According to hybrid DFT (HSE06), ordered K1.6Na0.4S in I4/m, #87 has a calculated least direct gap of 3.33 eV.

At the DFT (r2SCAN) level, TiO2 in C2/m shows a density of 3.42 g/cm³, an energy above competing phases of 52 meV/atom and a cohesive energy of 6.73 eV/atom. Experiment gives TiO2 (phase not stated) a cohesive energy of 436 kcal/mol, or 6.3 eV per atom (298 K). Experiment gives TiO2 (tetragonal 4/mmm) a density of 4250 kg/m³ (single crystal).

According to DFT (PBE), LuRu3B2 in P6/mmm has a volume of 13.1 Å³ per atom. Measurements on LuRu3B2 (P6/mmm) find a volume of 12.88 Å³/atom (diffraction).

According to r2SCAN+rVV10 with independent particles and HSE06's gap, at long wavelengths, Br5 Na2 Pd1 in P-1, #2 (gap: HSE06, wavelength: 589, thickness: 500) has a long-wave refractive index by independent particles of 2.97 and a long-wave birefringence by independent particles of 1.733.

According to r2SCAN+U, Cr5 O16 V3 in P1, #1 has a formation energy of -2.26 eV per atom.

At the DFT (r2SCAN) level, N2 U1 V1 in Pnma, #62 shows a density of 11.44 g/cm³, an energy above competing phases of -30 meV/atom, a cohesive energy of 6.41 eV/atom and a states at Fermi level of 0.62 per eV per atom.

According to DFT (PBE), GaCr4Se8 in F-43m has a formation energy of -0.54 eV per atom.

According to r2SCAN+rVV10, Au3 Cs3 P1 Sb1 in R3m, #160 has a net magnetic moment of 0.00 μB per atom.

According to PBEsol+DMFT at 600 K with a fixed double counting, Ni1 Pd3 Zn1 in I4mm, #107 (double counting: fixed, kelvin: 600) has a magnetic ions' share of the states at the poorer edge of the gap by DMFT, taken as 0 if there is no gap or a wide band sets it of 0.0 %.

According to DFT (r2SCAN), Ag1 Co2 In4 Ti4 in P2/m, #10 has a net magnetic moment of 0.00 μB per atom.

According to r2SCAN+rVV10, HgBeSiS4 in I-4 has a net magnetic moment of 0.00 μB per atom.

According to DFT (r2SCAN), Ni1 S6 V3 in P-1, #2 has a volume of 16.7 Å³ per atom.

According to DFT (r2SCAN), Ni3Bi2Te2 in R-3c has a volume of 20.9 Å³ per atom.

At the DFT (r2SCAN) level, LiAuTe2O8 in C2/m (no spin) shows a volume of 13.5 Å³ per atom.

According to DFT (PBE), Cd1 Cs1 Pr1 Te3 in Cmcm, #63 (remark: 4f levels left out) has a calculated band gap of 1.53 eV.

According to DFT (r2SCAN), B1 Cl2 K1 O3 Zn2 in R32, #155 has a volume of 20.7 Å³ per atom.